Within HSEsol, a neutral sulfur monovacancy (V_S) in a sheet of tungsten disulfide (WS₂) (36-atom simulation cell) is found to have a calculated largest energy gap near the Fermi level of 1.996 eV and a calculated E_gap (HOMO-LUMO) of 1.996 eV.
Within GFN1-xTB (tight binding), a neutral sulfur monovacancy (V_S) in ordered WS₀.₅Se₁.₅ in P1̄ (24-atom simulation cell) is found to have a calculated largest energy gap near the Fermi level of 0.251 eV and a calculated E_gap (HOMO-LUMO) of 0.251 eV.
Within DFT (PBE), an antimony-on-sulfur substitution (Sb_S) (site 5 of 6) in ordered W₀.₅Mo₀.₅S₁.₅Se₀.₅ in Cm (8.33% Sb doping) (remark: doubtful: the moment doesn't fit the electron count, so bands are partly filled on this k-mesh) is found to have a calculated largest energy gap near the Fermi level of 0.703 eV and a calculated E_gap (HOMO-LUMO) of 0.000 eV.
kalsilite (KAlSiO₄) in P6₃ was studied in PBE0, where its calculated largest energy gap near the Fermi level equals 7.120 eV and its calculated E_gap (HOMO-LUMO) equals 7.120 eV.
Within HSE06 hybrid DFT, a zinc-on-manganese substitution (Zn_Mn) in MnAlO₃ in P1̄ (1/6 substitution) (remark: doubtful) is found to have a calculated largest energy gap near the Fermi level of 1.954 eV.
Al substituting for Cd in chalcopyrite CdSiAs2 in I-42d (1 in 8) was studied in r2SCAN meta-GGA, where its calculated largest energy gap near the Fermi level equals 0.987 eV and its calculated E_gap (HOMO-LUMO) equals 0.000 eV. Experimentally, undoped CdSiAs2 (chalcopyrite, I-42d) has a band gap of 1.6 eV (298 K).
Within DFT-LDA, ScIn2AlN4 in P-42m is found to have a calculated largest energy gap near the Fermi level of 1.372 eV and a calculated E_gap (HOMO-LUMO) of 1.372 eV.
A bismuth-on-tellurium substitution (Bi_Te) (site 6 of 6) in ordered MoSe₀.₅Te₁.₅ in P3m1 (1/18 substitution) was studied in r2SCAN meta-GGA, where its calculated largest energy gap near the Fermi level equals 0.346 eV and its calculated E_gap (HOMO-LUMO) equals 0.000 eV.
ordered BaZr₀.₅Ti₀.₅O₃ in Pmm2 was studied in HSE06 hybrid DFT, where its calculated largest energy gap near the Fermi level equals 3.911 eV and its calculated E_gap (HOMO-LUMO) equals 3.911 eV. Experiment gives BaZr0.5Ti0.5O3 (alloy, Pm-3m) a band gap of 3.3 eV (diffuse reflectance).
N substituting for O (4-fold site) in LiMnVO4 in Cmcm (6.25% N) was studied in PBE+U (remark: not the ground state), where its calculated largest energy gap near the Fermi level equals 1.191 eV and its calculated E_gap (HOMO-LUMO) equals 0.350 eV.
A neutral nitrogen monovacancy (V_N) (site 1 of 6) in ScAl₅N₆ in Cm (36-atom simulation cell) was studied in DFT (PBEsol), where its calculated largest energy gap near the Fermi level equals 1.772 eV and its calculated E_gap (HOMO-LUMO) equals 0.000 eV.
A bismuth-on-tungsten substitution (Bi_W) in a sheet of tungsten diselenide (WSe₂) (1/12 substitution) was studied in DFT (PBEsol), where its calculated largest energy gap near the Fermi level equals 0.477 eV and its calculated E_gap (HOMO-LUMO) equals 0.000 eV.
An aluminum-on-boron substitution (Al_B) in a sheet of boron antimonide (BSb) (1/16 substitution) was studied in PW91, where its calculated largest energy gap near the Fermi level equals 0.800 eV and its calculated E_gap (HOMO-LUMO) equals 0.800 eV.
Within HSE06@PBE, a neutral molybdenum-on-sulfur antisite defect (Mo_S) in a sheet of molybdenum disulfide (MoS₂) (36-atom simulation cell) (remark: doubtful) is found to have a calculated largest energy gap near the Fermi level of 1.456 eV.
P substituting for C in 3C-SiC in F-43m (1 in 16) was studied in DFT (PBEsol), where its calculated largest energy gap near the Fermi level equals 0.717 eV and its calculated E_gap (HOMO-LUMO) equals 0.000 eV. Experiment gives undoped SiC (3C, F-43m) a band gap of 2.3 eV (indirect).
Mg5ZnO6 in C2/m was studied in PBE0, where its calculated largest energy gap near the Fermi level equals 6.364 eV and its calculated E_gap (HOMO-LUMO) equals 6.364 eV.
Within HSE03, Sb substituting for S (site 1 of 4) in WMo3S8 in Pmm2 (1 in 16) is found to have a calculated largest energy gap near the Fermi level of 0.738 eV and a calculated E_gap (HOMO-LUMO) of 0.000 eV.
Within DFT (PBEsol), bismuth oxyselenide (Bi₂O₂Se) in I4/mmm is found to have a calculated largest energy gap near the Fermi level of 0.451 eV and a calculated E_gap (HOMO-LUMO) of 0.451 eV.
A nitrogen-on-selenium substitution (N_Se) in ZrSnS₃Se in P3m1 (1/4 substitution) was studied in PBEsol0, where its calculated largest energy gap near the Fermi level equals 2.000 eV, its calculated E_gap (HOMO-LUMO) equals 2.000 eV, its net μ_spin per cell equals 1 μB and its max. atomic spin moment m_s equals 0.612 μB.
Within r2SCAN meta-GGA, neutral argon at an interstitial site (Arᵢ) in ordered Ge₀.₅Si₂.₅N₄ in Pm (28-atom simulation cell) is found to have a calculated largest energy gap near the Fermi level of 4.559 eV and a calculated E_gap (HOMO-LUMO) of 4.559 eV.
A neutral germanium monovacancy (V_Ge) (site 2 of 4) in ordered Sn₀.₅Ge₀.₅S₀.₂₅Se₀.₇₅ in Pm (32-atom simulation cell) was studied in HSE06 hybrid DFT, where its calculated largest energy gap near the Fermi level equals 0.993 eV and its calculated E_gap (HOMO-LUMO) equals 0.334 eV.
Within HSE06@PBE, InGa₂N₃ in P3m1 is found to have a calculated largest energy gap near the Fermi level of 1.401 eV and a calculated E_gap (HOMO-LUMO) of 1.401 eV.
Cd₅Hg₂SeTe₆ in Imm2 was studied in r2SCAN meta-GGA, where its calculated largest energy gap near the Fermi level equals 0.552 eV and its calculated E_gap (HOMO-LUMO) equals 0.552 eV.
Within mBJ, a neutral N vacancy (next to 2 Sc and 4 Y) in Y2Sc3N5 in C2/m (30-atom cell) is found to have a calculated largest energy gap near the Fermi level of 0.801 eV and a calculated E_gap (HOMO-LUMO) of 0.000 eV.